Compound  Symmetry  System  Functional  Remark  Result  measured
rhombohedral NiCo2Fe2  R3m, No. 160  (11-20) slab, 4.9 Å slab  AM05  -  net magnetic moment μ 1.9 Bohr magnetons per atom  -
trigonal InSbSSe2  P3m1, No. 156  two-dimensional crystal, layer count 1  rVV10  -  formation enthalpy -0.3 eV atom⁻¹  -
trigonal ZnMgSrF6  P312, No. 149  -  DFT-HSE06  doubtful: it includes the strain energy of another functional's geometry  SrZn2F6–SrMg2F6 mixing energy (P-31m endmembers as reference) 0.509 meV per atom  -
rhombohedral GaIn3P2As2  R3m, No. 160  Sn atom occupying a P lattice site (SnP) (site 1 of 4), 1-in-12 replacement  DFT-r2SCAN  -  calculated energy gap between occupied and unoccupied states 0.000 eV  -
orthorhombic Ga5PSb4  Imm2, No. 44  (100) slab, 8.5 Å slab  DFT (LDA)  -  calculated band gap 0.7 eV  -
rhombohedral MgBa2B2O6  R-3m, No. 166  Se atom occupying an O lattice site (SeO), 1-in-24 replacement  DFT-r2SCAN  -  energy of substitution 4.9 eV  -
chalcopyrite MgSiAs2  I-42d  -  DFT (LDA)  -  formation enthalpy -0.3 eV atom⁻¹  -
orthorhombic TiZrHf2Si8  C222, No. 21  -  MACE-MPA-0 (machine-learned potential)  -  formation enthalpy -0.5 eV atom⁻¹  -
orthorhombic BaTiO3 (barium metatitanate)  C2221, No. 20  Hf atom occupying a Ba lattice site (HfBa) (site 1 of 2), 1-in-6 replacement  DFT-HSE06  doubtful: the cell isn't fully relaxed  energy of substitution 2.1 eV  -
orthorhombic AlGaIn3Sb5  Imm2, No. 44  -  DFT-PBEsol  -  bulk elastic modulus 46 GPa  -
rhombohedral BiSc6O12  R-3, No. 148  neutral O vacancy defect (VO) (4-fold site), supercell size: 38 atoms, reference: pure elements  BLYP  doubtful: it includes the strain energy of another functional's geometry  defect formation enthalpy ΔH_f -0.3 eV  -
MgSc2MnO6  R-3  (11-20) surface, 5.3 Å film  HSEsol  -  calculated band gap 2.8 eV  -
hexagonal Ir6VNb  P-6m2, No. 187  -  DFT-HSE06  -  formation enthalpy -0.7 eV atom⁻¹  -
vacancy-ordered double perovskite cesium hexachlorotellurate(IV)  Fm-3m, No. 225  -  LC-ωPBE  -  calculated band gap 8.1 eV  optical gap = 2.51 eV (powder, optical absorption edge)
cubic Co4Fe8Si3Ge  P-43m, No. 215  -  DFT-PBEsol  -  net magnetic moment μ 1.2 Bohr magnetons per atom  -
columbite-type tin(IV) oxide  -  Ca atom occupying a Sn lattice site (CaSn), 1-in-8 replacement  DD-RSH-CAM  -  calculated energy gap between occupied and unoccupied states 3.363 eV; net magnetic moment of the simulation cell (spin only) 2 μ_B; highest spin magnetic moment among all atomic sites 0.841 μ_B  -
orthorhombic SnBa2Ge  Amm2, No. 38  (010) slab, 7.7 Å slab  DFT (LDA)  -  γ_surf 1.0 J/m²  -
monoclinic CsSiP2O7F  P21, No. 4  Ge atom occupying a P lattice site (GeP) (site 2 of 2), 1-in-8 replacement  DFT-r2SCAN  -  net magnetic moment of the simulation cell (spin only) 1 μ_B; highest spin magnetic moment among all atomic sites 0.622 μ_B  -
monoclinic Bi2Pd4Ca3  C2/m, No. 12  -  DFT-HSE06  -  density of states within about 0.4 eV of the Fermi energy 0.246 states/eV per atom  -
hexagonal Sn3Y2La3  P63/mcm, No. 193  neutral Y vacancy defect (VY), simulation box of 32 atoms  DFT-HSE06  -  density of states within about 0.4 eV of the Fermi energy 0.623 states/eV per atom  -
trigonal SnHgS  P3m1, No. 156  (11-20) slab, 9.9 Å slab  DFT-r2SCAN  -  electron affinity (EA) 3.7 eV  -
Pd2Bi  Cmc21  -  DFT-r2SCAN  -  density of states within about 0.4 eV of the Fermi energy 0.349 states/eV per atom  -
monoclinic LaScO3 (lanthanum scandium oxide)  P21/m, No. 11  (001) slab, 12.8 Å slab  HISS+SOC  -  electron affinity (EA) 1.3 eV  -
YLuNb2O8  P2  neutral O vacancy (site 4 of 4), 24-atom cell, from the pure elements  DFT-r2SCAN  -  defect formation enthalpy ΔH_f 6.6 eV  -